Calculated properties

Mg2PdGa3 (space group Cm) by DFT (r2SCAN) -> computed band gap 0.00 eV
GaSeCl (space group Pnnm) by hybrid DFT (HSE06) -> computed band gap 3.72 eV
K3BiO4 (space group P-1) by DFT (r2SCAN) -> computed least direct gap 1.86 eV
Ti2NbC3 (space group Pnma) by DFT (r2SCAN) -> formation energy -0.90 eV per atom
Tl2HgSnSe4 (space group I-42m) by an optimally tuned hybrid (PBE-based) -> tuned share of exact exchange at short range 25.4 %, spread of the Wannier function that it's tuned on 3.25 Å²
YGa2 (space group P6/mmm), (11-22) face by r2SCAN+rVV10 -> surface energy 1.44 J/m²
BaCd11 (space group I41/amd) by DFT (r2SCAN) -> bulk modulus 53 GPa
AgCdAlTe3 (space group Cm), (112) face by DFT (r2SCAN) -> surface energy 0.30 J/m²
Hf3Ge2 (space group P4/mbm), (201) surface by DFT (PBEsol) -> work function 4.30 eV
Mg14ZrCd (space group P-6m2) by DFT (r2SCAN) -> formation energy 0.00 eV per atom
InSbSe (space group C2/m) by r2SCAN+rVV10 -> bulk modulus 19 GPa
Ag2InBSe4 (space group I-4) by an optimally tuned hybrid with spin-orbit coupling -> computed band gap 1.84 eV
SrMgF4 (space group Cmc21) by a hybrid's calculation of manganese's light (HSE06 ΔSCF on r2SCAN+U's structure, scaled to measurement) -> energy of Mn²⁺'s emission 1.999 eV
LiZnInF6 (space group P321) by hybrid DFT (HSE06) -> computed least direct gap 6.62 eV
YPS4 (space group P-1) by G0W0 with spin-orbit coupling -> computed band gap 3.60 eV
Ta3Si (space group P42/n) by DFT (r2SCAN) -> elongation of the equilibrium shape 1.07, flatness of the equilibrium shape 1, share of the equilibrium shape on its main form of face 33 %, mean surface energy of the equilibrium shape 2.72 J/m², formation energy of a 5 nm particle -0.126 eV per atom, sphericity of the equilibrium shape 0.96
MgIn2GeN4 (space group I-42m) by optB86b-vdW -> formation energy -0.34 eV per atom
Pb16Zr15WO48 (space group P1), (10-1) face by DFT (r2SCAN) -> surface energy 0.86 J/m²
rhombohedral LaOF (space group R-3m) by DD-r2SCANH with spin-orbit coupling -> computed band gap 7.22 eV
Sn5Te6 (space group C2/m) by hybrid DFT (HSE06) -> formation energy -0.23 eV per atom
rutile SnO2 (space group P42/mnm) by DFT (r2SCAN) -> static dielectric constant 11.1 [expt.: static permittivity = 14 (cassiterite, natural mineral grains)]
Ag2W2O7 (space group P-1), neutral O vacancy, O-rich by DFT (r2SCAN) -> formation energy 4.48 eV
NiSnO3 (space group R-3), neutral O vacancy by r2SCAN+U -> change of the net moment by a vacancy 0.00 μB
In2SnSe (space group I-42d) by r2SCAN+rVV10 -> energy of the cheapest swap of two unlike atoms 0.81 eV
Mg6AgIn3 (space group P21/m), (31-1) face by DFT (r2SCAN) (remark: on (31−1), nearest to In and Mg) -> energy of H2's fragments side by side in r2SCAN 0.03 eV
BaTi2O5 (space group Pnma) by r2SCAN+U (remark: the crystal is unstable) -> energy to give off O2 8.20 eV per molecule
Cu5In (space group P-62m) by DFT (r2SCAN) -> bulk modulus 135 GPa
Hg3Mo2O9 (space group P21/m) by HSE06, of the electrons alone, at long wavelengths -> birefringence 0.250, refractive index 1.747
Pd5InSe2 (space group I4/mmm) by DFT (r2SCAN) -> density 8.81 g/cm³, energy above competing phases 19 meV/atom, states at Fermi level 0.45 per eV per atom
Ta2MnFe3 (space group P63/mmc), double counting: fixed, kelvin: 600 by r2SCAN+DMFT at 600 K with a fixed double counting, paramagnetic -> paramagnet's gap by DMFT 0.0 eV
CuAuTe4 (space group P2/c), (011) face by r2SCAN+rVV10 -> surface energy 0.47 J/m²
HfTi2O6 (space group C2/m) by DFT (r2SCAN) -> density 5.95 g/cm³, energy above competing phases 62 meV/atom, cohesive energy 7.06 eV/atom